Computed values

According to PET-OMAD-S (machine-learned potential), orthorhombic SrAgGa (Imm2, #44) has a bulk modulus of 47 GPa.
At the HSE06 level, rhombohedral In3GaP2Sb2 (R3m, #160) shows a bulk modulus of 57 GPa.
At the HSE12 level, CoPt2Ni (P2/m) shows a bulk modulus of 204 GPa.
At the PET-OMAD-S (machine-learned potential) level, trigonal Sc3GeS2 (P-3m1, #164) shows a bulk modulus of 95 GPa.
According to MACE-MPA-0 (machine-learned potential), rhombohedral YAlCO (R-3m, #166) has a bulk modulus of 156 GPa.
At the PET-OMat-S (machine-learned potential) level, tetragonal In4P2AsSb (I-4, #82) shows a bulk modulus of 49 GPa.
At the PET-OMat-S (machine-learned potential) level, Sr2Se3 (I41md) shows a bulk modulus of 34 GPa.
At the PET-MAD-S 1.6 (machine-learned potential) level, monoclinic Tl2PdHgCl6 (C2/m, #12) shows a bulk modulus of 15 GPa.
According to PET-OMat-S (machine-learned potential), tetragonal ZrTi2CdIn2 (I4/mmm, #139) has a bulk modulus of 89 GPa.
According to EAM (force field), tetragonal ZrTaAg (P4/nmm, #129) has a bulk modulus of 129 GPa.
According to PBEsol, tetragonal HfTiHg (P4/nmm, #129) has a bulk modulus of 114 GPa.
According to PET-OMAD-S (machine-learned potential), monoclinic Sn5GeSiC (Pm, #6) has a bulk modulus of 56 GPa.
At the PBEsol level, orthorhombic CoAl5 (Pmmm, #47) shows a bulk modulus of 111 GPa.
Measurements on MoP (WC-type hexagonal, P-6m2) find a bulk modulus of 213 GPa (powder, 300 K, high-pressure synchrotron XRD). According to PBEsol, MoP (Pnma) has a bulk modulus of 222 GPa.
Measurements on PNO (alloy, I-42d) find a bulk modulus of 71 GPa (X-ray diffraction in a diamond anvil cell to 48 GPa). According to PET-OMAD-S (machine-learned potential), PNO (I212121) has a bulk modulus of 47 GPa.
At the PET-MAD-S 1.6 (machine-learned potential) level, monoclinic Sn2GePb5 (Pm, #6) shows a bulk modulus of 38 GPa.
According to SevenNet-l3i5 (machine-learned potential), tetragonal Zn5S4Te (I-4, #82) has a bulk modulus of 63 GPa.
At the Stillinger-Weber (force field) level, rhombohedral Cd4ZnSSe4 (R3m, #160) shows a bulk modulus of 58 GPa.
At the PET-OMat-S (machine-learned potential) level, tetragonal Zr2RhHg (P4/mmm, #123) (remark: doubtful: the cell is unstable against strain in DFT) shows a bulk modulus of 113 GPa.
At the MACE-MPA-0 (machine-learned potential) level, trigonal Hg4Zn2S3Se3 (P3m1, #156) shows a bulk modulus of 46 GPa.
According to rVV10, Sc3BiSe4Te2 (Cm) has a bulk modulus of 34 GPa.
At the PBEsol level, tetragonal TiTaMoRu (P4mm, #99) shows a bulk modulus of 233 GPa.
At the PET-OMat-S (machine-learned potential) level, monoclinic Ga3PAsSb (Cm, #8) shows a bulk modulus of 57 GPa.
At the SevenNet-l3i5 (machine-learned potential) level, CsK2BiF6 (R3) shows a bulk modulus of 23 GPa.